Q: What does PBEsol give for Hg3Cd3S4Se2 (space group Cm, no. 8)?
A: The unit-cell edge length a is 21.88 Å, the lattice constant b is 4.205 Å, the cell parameter along the c axis is 6.845 Å, the crystallographic density Dx is 6.461 g cm⁻³, the mean nearest-neighbour (NN) spacing is 2.552 Å and the angle between the a and c axes of the conventional cell is 90.02 deg.

Q: What does MACE-MPA-0 (machine-learned potential) give for CuW (space group P4/nmm, no. 129)?
A: The V/N is 14.0 Å3/atom.

Task: estimate the MACE-MPA-0 (machine-learned potential) result for MnCd3Se4 (space group Pmm2, no. 25).
Answer: compression modulus 42 GPa

Task: estimate the PBEsol result for ordered Ta0.5Nb0.5N (space group Amm2, no. 38).
Answer: density of states within about 0.4 eV of the Fermi energy 0.094 states/eV per atom

Q: What does PET-OMAD-S (machine-learned potential) give for ordered InGa0.5Al0.5S3 (space group P-6m2, no. 187)?
A: The softest optical mode frequency at q = 0 (negative if unstable) is -130.7 cm⁻¹.

Task: estimate the MACE-MPA-0 (machine-learned potential) result for Pt3NiAl4 (space group R3) (+2.4% biaxial strain in the (0001) plane).
Answer: E_strain 14.47 meV/atom and mean biaxial stress (tension positive) 6.513 GPa

Q: What does r²SCAN+rVV10 give for SnZrHf2Se8 (space group I-42m, no. 121)?
A: The calculated Eg (direct) is 1.053 eV.

Task: estimate the PBE result for HfMgSi2O7 (space group C2, no. 5) (biaxial ε∥ = -2.4%, (010) plane).
Answer: V/N 11.5 Å3/atom

Task: estimate the mBJ result for ordered CdSe0.4Te0.6 (space group I-4m2, no. 119).
Answer: effective mass of electrons 0.15 m_0

Task: estimate the MACE-MPA-0 (machine-learned potential) result for ordered SnSe0.5Te0.5 (space group P-6m2, no. 187).
Answer: V/N 30.5 Å3/atom

Task: estimate the PBE result for ordered Si0.5Ge0.5O2 (space group Cmmm, no. 65) (remark: without LO-TO splitting).
Answer: highest Γ-point phonon frequency 846 cm⁻¹

Q: What does LDA give for ZrSiS4 (space group Cmmm, no. 65) (remark: without LO-TO splitting)?
A: The highest Γ-point phonon frequency is 457 cm⁻¹.

Q: What does PBEsol give for TiPbN2 (space group P4/nmm, no. 129) (biaxial ε∥ = -2.4%, (100) plane)?
A: The E_strain is 9.847 meV/atom and the mean biaxial stress (tension positive) is -4.977 GPa.

Q: What does PBEsol give for Pb7S5Te2 (space group C2/m) (-1.5% uniaxial strain along [010])?
A: The unit-cell edge length a is 14.32 Å, the lattice constant b is 4.224 Å, the cell parameter along the c axis is 12.85 Å, the crystallographic density Dx is 8.011 g cm⁻³, the mean nearest-neighbour (NN) spacing is 2.965 Å and the shortest S–neighbor distance in the first coordination shell is 2.916 Å.

When CaH2 (Pnma) is measured, the volume is 11.98 Å³/atom (diffraction).
Q: What does PBEsol give for cotunnite-type CaH2?
A: The V/N is 11.4 Å3/atom.

Task: estimate the WC result for Co3Fe (space group Cmmm, no. 65).
Answer: density of states within about 0.2 eV of the Fermi energy 1.010 states/eV per atom, mean carrier speed at the Fermi energy 2.936 10⁵ m/s, spin polarisation near the Fermi level -64.17 % and largest local magnetic moment (spin contribution) 2.505 μ_B